{"compound": "IrGe", "space_group": "P213", "method": "DFT-HSE06", "remark": "without LO-TO splitting", "highest Γ-point phonon frequency [cm-1]": 228}
{"compound": "ReTiS3Se", "space_group": "P3m1, trigonal", "method": "r2SCAN+D3(BJ)", "remark": "without LO-TO splitting", "highest Γ-point phonon frequency [cm-1]": 416}
{"compound": "Mo2RhCo", "space_group": "Pmmm", "system": "+3.6% uniaxial strain along [001], other dimensions held", "method": "PET-MAD-S 1.6 (machine-learned potential)", "remark": "without LO-TO splitting", "highest Γ-point phonon frequency [cm-1]": 222}
{"compound": "CuCaB", "space_group": "P-6m2, hexagonal", "method": "DFT-PBEsol", "remark": "without LO-TO splitting", "highest Γ-point phonon frequency [cm-1]": 419}
{"compound": "VAu3Se4", "space_group": "P-43m, cubic", "method": "DFT-r2SCAN", "remark": "without LO-TO splitting", "highest Γ-point phonon frequency [cm-1]": 283}
{"compound": "Ti2YN3", "space_group": "P-3m1, trigonal", "method": "MACE-MPA-0 (machine-learned potential)", "remark": "without LO-TO splitting", "highest Γ-point phonon frequency [cm-1]": 537}
{"compound": "ordered Fe3Sn0.5Ge0.5", "space_group": "P4/mmm, tetragonal", "system": "constrained to the Fe6AlGe lattice", "method": "DFT-PBEsol", "remark": "without LO-TO splitting", "highest Γ-point phonon frequency [cm-1]": 311}
{"compound": "MgBaAsBr", "space_group": "P4/nmm, tetragonal", "system": "(110)-plane biaxial strain: -2%", "method": "DFT-HSE06", "remark": "without LO-TO splitting", "highest Γ-point phonon frequency [cm-1]": 275}
{"compound": "SbS", "space_group": "P-3m1, trigonal", "system": "[11-20]–[0001] shear strain: +0.75%", "method": "rVV10", "remark": "without LO-TO splitting", "highest Γ-point phonon frequency [cm-1]": 256}
{"compound": "3R-silver indium oxide", "system": "uniaxial [11-20] strain of +1%", "method": "MACE-MPA-0 (machine-learned potential)", "remark": "without LO-TO splitting", "highest Γ-point phonon frequency [cm-1]": 520, "measured": "unstrained AgInO2 (3-layer polytype, R-3m): highest zone-centre phonon = 614 cm⁻¹ (powder, Raman)"}
{"compound": "ZnPrLaCa", "space_group": "I4/mmm, tetragonal", "method": "PET-OMat-S (machine-learned potential)", "remark": "without LO-TO splitting", "highest Γ-point phonon frequency [cm-1]": 151}
{"compound": "magnesium boron nitride", "space_group": "P6_3/m, hexagonal", "system": "under 3 GPa", "method": "DFT-PBEsol", "remark": "without LO-TO splitting", "highest Γ-point phonon frequency [cm-1]": 1027}
{"compound": "Ti3RuCd2", "space_group": "P4/mmm", "method": "DFT-r2SCAN", "remark": "doubtful; without LO-TO splitting", "highest Γ-point phonon frequency [cm-1]": 286}
{"compound": "InVZrC", "space_group": "P-3m1, trigonal", "method": "PET-OMAD-S (machine-learned potential)", "remark": "without LO-TO splitting", "highest Γ-point phonon frequency [cm-1]": 654}
{"compound": "Cd4BeSe5", "space_group": "I-4, tetragonal", "method": "DFT-r2SCAN", "remark": "without LO-TO splitting", "highest Γ-point phonon frequency [cm-1]": 435}
{"compound": "PdBaAs", "space_group": "P-6m2, hexagonal", "method": "DFT-PBEsol", "remark": "without LO-TO splitting", "highest Γ-point phonon frequency [cm-1]": 209}